First-principles data

crystal; space group; method; remark; result; experiment
Ni4Pt4Ga; I4/mmm; DFT (r2SCAN); metallic, and in good metals electrons carry most of the heat; "bulk-to-shear modulus ratio 2.51; longitudinal elastic wave velocity (vl) 4.77 km s⁻¹; shear-wave speed cs 2.43 km s⁻¹; mean sound velocity vm 2.73 km s⁻¹; ΘD 345 K; minimal lattice thermal conductivity (k_min) 0.97 W m⁻¹ K⁻¹"; -
Y-Sc-Ir compound Y2ScIr2; No. 127; DFT (r2SCAN); -; "ε2^inter(0.5 eV) 43; ε2^inter(0.75 eV) 56; ε2^inter(1 eV) 41; ε2^inter(1.25 eV) 33; ε2^inter(1.5 eV) 32; ε2^inter(2 eV) 21"; -
Ag9Ge2O8(NO3); P1; DFT (r2SCAN); -; "elastic stiffness constant C11 104 GPa; elastic stiffness constant C12 70.5 GPa; elastic stiffness constant C13 77.4 GPa; elastic stiffness constant C22 78.7 GPa; elastic stiffness constant C23 70.4 GPa; elastic stiffness constant C33 120 GPa"; -
Ir-Pd-Pt compound IrPd3Pt12; No. 123; DFT (r2SCAN); -; "ε2^inter(3 eV) 11; ε2^inter(5 eV) 4.4"; -
Ce-Ni-Al compound CeNiAl4; No. 63; DFT (r2SCAN); -; "elastic stiffness constant C11 181 GPa; elastic stiffness constant C12 30.3 GPa; elastic stiffness constant C13 64.7 GPa; elastic stiffness constant C22 172 GPa; elastic stiffness constant C23 42.8 GPa; elastic stiffness constant C33 161 GPa"; -
NaCl-type dysprosium monosulfide; -; DFT (r2SCAN); -; V/N 21 Å^3/atom; -
Zr5Sn2Ge2; Cmce; DFT (r2SCAN); -; "principal EFG component Vzz at the Sn site 14.9 ×10²¹ V/m²; EFG asymmetry parameter η at the Sn site 0.43; principal EFG component Vzz at the Ge site 7.44 ×10²¹ V/m²; EFG asymmetry parameter η at the Ge site 0.11; size of the Ge NMR quadrupolar coupling CQ 35.2 MHz; highest pure quadrupole resonance frequency of germanium 5.87 MHz"; -
Sm-Rh compound SmRh3; No. 194; DFT (r2SCAN); -; "Fermi-level DOS projected onto Sm 5d orbitals (per eV per Sm atom) 0.31; Fermi-level DOS projected onto Rh 4d orbitals (per eV per Rh atom) 0.89"; -
FeRh6Pt; P-6m2; DFT (r2SCAN); -; net magnetization 0.0 μB per atom; -
CsLaCd2Cl8; P-1; r²SCAN+rVV10; -; "number of 5p electrons per cesium atom in filled states 6.0; barycentre of the filled part of the Cs 5p band referenced to the valence band edge Ev -6.06 eV; number of 5d electrons per lanthanum atom in filled states 1.5; number of 4f electrons per lanthanum atom in filled states 0.2; barycentre of the filled part of the La 4f band referenced to the valence band edge Ev -1.01 eV; number of 4d electrons per cadmium atom in filled states 10"; -
Ca-Pd-Al compound Ca2Pd3Al9; No. 15; DFT (r2SCAN); -; "plasma frequency ωp 3.15 eV; Fermi velocity vF (rms) 6.29 ×10⁵ m/s; ρλ 32.8 ×10⁻¹⁶ Ω m²; minimum plasma frequency 2.13 eV; Drude plasma energy (maximum over directions) 3.56 eV; best-axis ρλ 25.8 ×10⁻¹⁶ Ω m²"; -
Nd-Ga compound NdGa2; No. 191; DFT (r2SCAN); -; V/N 22 Å^3/atom; volume = 22.55 Å³/atom (diffraction)
Al2PbSb2O7; No. 155; hybrid DFT (HSE06); -; "computed smallest direct gap 4.62 eV; computed Eg (with SOC) 3.70 eV; computed SOC-corrected minimum direct gap 4.20 eV"; -
Ti4GaN2; Cmcm; DFT (r2SCAN); -; "average net Bader charge per Ti atom 1.35 e; average net Bader charge per Ga atom -1.60 e; average net Bader charge per N atom -1.91 e"; -
Ba2AlPuS5 (barium aluminum plutonium sulfide); No. 36; r²SCAN+rVV10; -; "effective hole mass parallel to a 2.6 m_e; hole effective mass along c 15 m_e"; -
Sc3AgS (scandium silver sulfide); No. 62; DFT (r2SCAN); -; "distance between the nearest scandium and sulfur atoms 2.52 angstrom; distance between the nearest scandium and silver atoms 2.80 angstrom"; -
Sr-Ag-Au compound Sr3Ag4Au2; No. 12; DFT (r2SCAN); -; "reflectance (λ = 450 nm) 56 %; reflectance (λ = 550 nm) 60 %; reflectance (λ = 633 nm) 55 %; reflectance (λ = 650 nm) 54 %"; -
C21H16ClNO; No. 2; r²SCAN+rVV10; -; "size of the N NMR quadrupolar coupling CQ 3.31 MHz; highest pure quadrupole resonance frequency of nitrogen 2.95 MHz; principal EFG component Vzz at the Cl site 35.3 ×10²¹ V/m²; EFG asymmetry parameter η at the Cl site 0.13; size of the Cl NMR quadrupolar coupling CQ 69.7 MHz; highest pure quadrupole resonance frequency of chlorine 35.0 MHz"; -
K2Rb3AtO6; No. 12; r²SCAN + SOC; -; "valence-band spin-splitting energy 0.00 meV; valence-band linear Rashba/Dresselhaus spin-splitting coefficient 0.00 eV Å; spin-orbit-induced spin splitting in the conduction band 0.00 meV; k-linear conduction-band spin-splitting coefficient 0.00 eV Å"; -
Zr-Co-Au compound Zr7Co2Au2; No. 44; DFT (r2SCAN); -; "number of 4d electrons per zirconium atom in filled states 3.1; DOS-weighted average of E − EF over occupied Zr 4d states -1.74 eV; number of 3d electrons per cobalt atom in filled states 7.9; DOS-weighted average of E − EF over occupied Co 3d states -2.13 eV; number of 5d electrons per gold atom in filled states 9.5; DOS-weighted average of E − EF over occupied Au 5d states -5.42 eV"; -
Ti-Ru compound Ti2Ru; No. 63; DFT (r2SCAN); -; "ε2^inter(3 eV) 23; ε2^inter(5 eV) 13"; -
UCsSeS; No. 160; r²SCAN+rVV10; -; density of electronic states at εF 0.11 per eV per atom; -
C8H12N8O5; No. 2; hybrid DFT (HSE06); -; computed bandgap energy 4.2 eV; -
KTl2NiBr6 (potassium thallium nickel bromide); No. 14; r²SCAN+U+rVV10; -; absolute local spin moment on Ni including SOC 1.63 μ_B; -
SnAlSbO6; No. 163; DFT (r2SCAN); -; "number of 3p electrons per aluminum atom in filled states 0.6; barycentre of the filled part of the Al 3p band referenced to the valence band edge Ev -3.66 eV; number of 5s electrons per tin atom in filled states 0.7; barycentre of the filled part of the Sn 5s band referenced to the valence band edge Ev -6.85 eV; number of 5p electrons per tin atom in filled states 0.9; barycentre of the filled part of the Sn 5p band referenced to the valence band edge Ev -4.20 eV"; -
nickel carbonate; No. 62; r²SCAN+U; -; "distance between the nearest carbon and oxygen atoms 1.28 angstrom; distance between the nearest nickel and oxygen atoms 2.05 angstrom"; -
In5Cl4F3; C2/m; r²SCAN+rVV10; -; formation energy from the elements -1.6 eV atom⁻¹; -
BaMoP2O8; No. 147; r²SCAN+U; -; Curie–Weiss temperature 4.5 K; BaMoP2O8 (C2/m): Curie-Weiss temperature = -111 K (give or take 11, from the magnetic susceptibility, on a polycrystal)
Sr6Ge2NF; No. 225; r²SCAN+rVV10; -; "principal EFG component Vzz at the Sr site -5.56 ×10²¹ V/m²; EFG asymmetry parameter η at the Sr site 0.00; size of the Sr NMR quadrupolar coupling CQ 41.0 MHz; highest pure quadrupole resonance frequency of strontium 6.83 MHz; principal EFG component Vzz at the Ge site 0.00 ×10²¹ V/m²; principal EFG component Vzz at the N site 0.00 ×10²¹ V/m²"; -
La-Co-Al-Sn compound La3CoAl3Sn2; No. 189; DFT (r2SCAN); -; "size of the Co NMR quadrupolar coupling CQ 41.7 MHz; highest pure quadrupole resonance frequency of cobalt 8.94 MHz; principal EFG component Vzz at the Al site -2.13 ×10²¹ V/m²; EFG asymmetry parameter η at the Al site 0.32; size of the Al NMR quadrupolar coupling CQ 7.54 MHz; highest pure quadrupole resonance frequency of aluminum 2.22 MHz"; -
ThTlSe2Cl; No. 11; r²SCAN+rVV10; -; "average QTAIM atomic volume of Tl 31.7 Å^3; average QTAIM atomic volume of Th 21.9 Å^3; average QTAIM atomic volume of Se 35.9 Å^3; average QTAIM atomic volume of Cl 36.2 Å^3"; -
LiBaVCl6 (lithium barium vanadium chloride); No. 149; r²SCAN+U+rVV10; -; "distance between the nearest vanadium and chlorine atoms 2.40 angstrom; distance between the nearest lithium and chlorine atoms 2.54 angstrom; distance between the nearest barium and chlorine atoms 3.05 angstrom"; -